First-principles data

## Ti2In5 in P4/mbm, #127
MS-PBEl results
density of states within about 0.4 eV of the Fermi energy: 0.633 states/eV per atom

## alpha-As2Te3 in C2/m, #12, substitutional niobium impurity at the arsenic site (Nb_As) (3-fold site), site fraction 1/12
HSE06+D3(BJ) results
remark: doubtful: the moment doesn't fit the electron count, so bands are partly filled on this k-mesh
calculated E_gap (HOMO-LUMO): 0.000 eV
net magnetic moment of the simulation cell (spin only): 1.25 μB
maximum site-projected spin moment: 0.823 μB

## TaNb3Ru12 in Im-3m
GAM results
volume per atom: 14.7 Å³ per atom

## ordered Mg0.25Cd0.75Te in I-42m, #121, neutral vacant cadmium site (Va_Cd) (site 2 of 2), 32-atom supercell, referenced to the pure elements
HSE06 hybrid DFT results
remark: doubtful: it includes the strain energy of another functional's geometry
defect formation enthalpy ΔH_f: 3.70 eV

## Mg3Pd4Sb in R-3m, Ga substituting for Sb, 1 in 4
r2SCAN meta-GGA results
density of states within about 0.4 eV of the Fermi energy: 0.316 states/eV per atom

## Nb3WMo2, (010) film, about 8 Å thick ({100} on the underlying tetragonal axes), with Re for the outermost Mo
r2SCAN meta-GGA results
calculated E_gap: 0.00 eV

## Ti2RuAl3 in P63/mmc, #194
HSE06 hybrid DFT results
calculated E_gap: 0.00 eV

## KScTl2I6 in R3, #146, neutral copper in an interstitial position (Cu_i), 30-atom supercell
r2SCAN meta-GGA results
net magnetic moment of the simulation cell (spin only): 1 μB
maximum site-projected spin moment: 0.300 μB

## AgCd2GaO4 in I-42m, N substituting for O, 1 in 16
r2SCAN meta-GGA results
lattice parameter along the a axis: 5.154 Å
c-axis lattice parameter: 8.905 Å
mean nearest-neighbor distance d_NN of the dopant site: 1.881 Å
change in cell volume per atom: -0.210 %

## (10-10) Mg3Y3PtSi2 surface in P-62m, #189, t_film = 18.6 Å
r2SCAN meta-GGA results
vacuum work function: 2.89 eV

## InSn3Bi in P21/m
PBEsol+D3(BJ) results
calculated E_gap: 0.00 eV

## η-Mn3N2 in I4/mmm, #139
r2SCAN meta-GGA results
density of states within about 0.4 eV of the Fermi energy: 0.317 states/eV per atom
maximum site-projected spin moment: 3.516 μB
measured: ordered moment = 3.4 μB (for Mn, 11 K, neutron powder diffraction)

## GaAl2B3N6 in Pm, neutral Ga-on-Al antisite (site 2 of 2), 24-atom cell, from the pure elements
GGA-PBEsol results
defect formation enthalpy ΔH_f: 1.76 eV

## (100) HfTa2N surface in P4/nmm, #129, t_film = 8.1 Å
HSE06 hybrid DFT results
calculated E_gap: 0.00 eV

## Al4Hf2ZrC6 in R-3m, #166, substitutional tin impurity at the aluminum site (Sn_Al) (site 1 of 2), site fraction 1/16
HSE06 hybrid DFT results
density of states within about 0.4 eV of the Fermi energy: 0.073 states/eV per atom

## CrCuAl2 in P4/mmm, #123, neutral copper-on-aluminum antisite (Cu_Al), 32-atom supercell, referenced to the pure elements
r2SCAN meta-GGA results
defect formation enthalpy ΔH_f: 0.71 eV

## (110) Sr2Pd3 surface in Cmce, #64, t_film = 7.2 Å
GGA-PBEsol results
density of states within about 0.2 eV of the Fermi energy: 0.444 states/eV per atom

## CaNiSi2 in P63/mmc, (11-20) surface, 3.8 Å film
rMS-RPBEl results
calculated E_gap: 0.00 eV

## ordered Hf0.5Ti0.5MoN2 in C2/m, #12, neutral vacant hafnium site (Va_Hf), 32-atom supercell, referenced to the pure elements
r²SCAN+SOC results
remark: doubtful: it includes the strain energy of another functional's geometry
defect formation enthalpy ΔH_f: 2.56 eV

## (010) LiLa2NbO6 surface in P21/c, #14, t_film = 8.6 Å
r2SCAN meta-GGA results
ionization potential (IP): 5.70 eV

## FrCrSe2, (11-20)-oriented film, ca. 8 Å thick, in the ordered crystal's own setting, outermost Fr sites occupied by Cs
HISS results
net spin moment: 0.75 Bohr magnetons per atom

## TiNbSi4 in C2/m, (001) surface, 21.5 Å film
DFT-LDA results
vacuum work function: 4.46 eV

## HfO2, (100)-oriented film, thickness of about 7 Å, with substitution of the outermost O by S
GGA-PBEsol results
mean nearest-neighbour distance: 2.168 Å
z_max − z_min of the atomic positions: 7.287 Å
nearest-neighbour distance from a substitution site to the rest of the slab: 2.507 Å

## Y2Ir5P2 in P4/mmm, #123
HLE17 results
density of states within about 0.4 eV of the Fermi energy: 0.419 states/eV per atom

## NbSeO5 in P1, #1
GGA-PBEsol results
lattice parameter along the a axis: 5.273 Å
lattice constant b: 5.671 Å
c-axis lattice parameter: 7.412 Å

## Ni4CuAl3 in P4/mmm, #123
HSE06 hybrid DFT results
density of states within about 0.2 eV of the Fermi energy: 0.327 states/eV per atom

## Ni2GaGe2 in Pmmn, (100) surface, 8.0 Å film
HSE06 hybrid DFT results
calculated E_gap: 0.00 eV

## Sc4SbP2S in Cmmm, #65
LAK results
remark: doubtful: it includes the strain energy of another functional's geometry
Sc4Sb3S–Sc4P3S mixing energy (Cmmm endmembers as reference): 68.57 meV per atom

## Sr2Zn4GaSn3 in P-4m2, #115
HSE06 hybrid DFT results
density of states within about 0.4 eV of the Fermi energy: 0.210 states/eV per atom

## Nb5VMoMn in Amm2
r2SCAN meta-GGA results
density of states within about 0.4 eV of the Fermi energy: 0.945 states/eV per atom
Nb6MoMn–V6MoMn mixing energy (Cmmm endmembers as reference): 18.54 meV per atom

## Hf2Pt8AlNi5 in C2/m, #12, near configuration
r2SCAN meta-GGA results
density of states within about 0.4 eV of the Fermi energy: 0.685 states/eV per atom
spin polarization near E_F: -38.04 %
net magnetic moment of the simulation cell (spin only): 7.82 μB
maximum site-projected spin moment: 0.951 μB

## ZrNi2Si2 in I4/mmm, (100) surface, 9.3 Å film
r²SCAN+rVV10 results
γ_surf: 2.66 J/m^2